Computed values

Calculations on YVO4 in I41/amd with PBE0 yield a static εr of 11. As measured, it has a static permittivity of 9.9 (polycrystal, microwave dielectric measurement).
With HSE, we obtain for Li2ZrTeO6 in R3 a static εr of 20.
With r²SCAN, we obtain for AlGeO3 in P-31m a static εr of 8.
With r2SCAN+U, with HSE06's ε∞, we obtain for LuVO3 perovskite a static εr of 17.